As measured, PbCuAsS3 (Pmn21) has a volume of 22.44 Å³/atom (diffraction).
Q: What does r²SCAN give for PbCuAsS3 (Pmn21)?
A: The cell volume per atom is 23 Å³ per atom.

Task: estimate the r2SCAN+U result for Ba4Ag2Mn2O2(AsO3)(AsO4)3 (P1, No. 1).
Answer: cell volume per atom 15 Å³ per atom

As measured, CsH (Fm-3m) has a volume of 32.40 Å³/atom (diffraction).
Q: What does r2SCAN+rVV10 give for cesium hydride (Pm-3m, No. 221)?
A: The cell volume per atom is 27 Å³ per atom.

Task: estimate the r²SCAN result for vanadium digermanide (P6_222, No. 180).
Answer: cell volume per atom 14 Å³ per atom

Task: estimate the r2SCAN+rVV10 result for Tl5SbSe4 (C2/m, No. 12).
Answer: cell volume per atom 30 Å³ per atom

When Mn6Ni16As7 (Fm-3m) is measured, the volume is 12.77 Å³/atom (diffraction).
Task: estimate the r²SCAN result for Mn6Ni16As7 (Fm-3m, No. 225).
Answer: cell volume per atom 12 Å³ per atom

Q: What does r2SCAN+rVV10 give for Fr2PaOCl5 (I4mm)?
A: The cell volume per atom is 32 Å³ per atom.

Task: estimate the r2SCAN+rVV10 result for C15H10N2O (P-1, No. 2).
Answer: cell volume per atom 10 Å³ per atom

Q: What does r2SCAN+U give for SrCoCmSbO6 (Cm, No. 8)?
A: The cell volume per atom is 13 Å³ per atom.

As measured, C2H4N2O2 (P21/c) has a volume of 9.66 Å³/atom (293 K, diffraction).
Task: estimate the r2SCAN+rVV10 result for C2H4N2O2 (P2_1/c, No. 14).
Answer: cell volume per atom 9 Å³ per atom

Task: estimate the r²SCAN result for MnCu6Au12 (R-3, No. 148).
Answer: cell volume per atom 16 Å³ per atom

Task: estimate the r²SCAN result for Ca2RhGa7 (P-4m2, No. 115).
Answer: cell volume per atom 19 Å³ per atom